Computed values

aluminium bromide (AlBr$_{3}$) (#12)
functional: PBE+D3(BJ)
mean electronic relative permittivity: 3.792

w-boron nitride
functional: RPBE
mean electronic relative permittivity: 4.619
long-wavelength refractive index (mean over directions): 2.149
birefringence (extraordinary less ordinary index): 0.039
measured: BN (hexagonal layered (hBN), P63/mmc): size of the birefringence 0.9 (single crystal, at 250 nm, optically negative, imaging spectroscopic ellipsometry); BN (phase not stated): electronic permittivity 4.5 (optical dielectric constant), refractive index 2.1

B1 lead(II) telluride, -0.5% biaxial strain in the (110) plane
functional: DFT (PBE)
remark: doubtful
mean electronic relative permittivity: 27.23
long-wavelength refractive index (mean over directions): 5.218
measured: unstrained PbTe (Fm-3m): electronic permittivity 32.8, refractive index 5.5 (at 10600 nm, 298 K)

wurtzite InP (P63mc)
functional: PBE+D3(BJ)
remark: doubtful
mean electronic relative permittivity: 11.40
measured: InP (F-43m): electronic permittivity 9.61

ZnSiN2 (R3m), -1% biaxial strain in the (0001) plane
functional: DFT (PBE)
remark: doubtful
mean electronic relative permittivity: 6.062

ordered In$_{0.5}$Al$_{0.5}$N (#156), +1.5% uniaxial strain along [1-100]
functional: DFT (PBEsol)
remark: doubtful
mean electronic relative permittivity: 6.425
long-wavelength refractive index (mean over directions): 2.535

AlBN2 (P3m1)
functional: PW91
mean electronic relative permittivity: 4.888

HfZrS4 (P-4m2)
functional: DFT (PBEsol)
remark: doubtful
mean electronic relative permittivity: 14.21
long-wavelength refractive index (mean over directions): 3.769

AlBNAs (P-6m2), on the lattice of AlBNP
functional: PBE+D3(BJ)
remark: doubtful
mean electronic relative permittivity: 12.82

Mg$_{3}$CTe (#221)
functional: DFT (PBEsol)
remark: doubtful
mean electronic relative permittivity: 12.16

ZnPbSeTe (#156), on the lattice of PbCdSeTe
functional: DFT (PBE)
remark: doubtful
mean electronic relative permittivity: 8.726
long-wavelength refractive index (mean over directions): 2.954

trilithium bismuthide (Li$_{3}$Bi) (#194), +2.4% uniaxial strain along [11-20]
functional: DFT (PBEsol)
remark: doubtful
mean electronic relative permittivity: 10.18